{"formula": "kesterite-type Cu2ZnGeSe4", "xc": "r²SCAN", "electronic band gap at the r2SCAN level without SOC [eV]": 0.31, "measured": "band gap = 1.38 eV (powder, diffuse reflectance)"}
{"formula": "CsAg3Cl4", "sg": "Cmmm", "xc": "r²SCAN", "electronic band gap at the r2SCAN level without SOC [eV]": 1.36}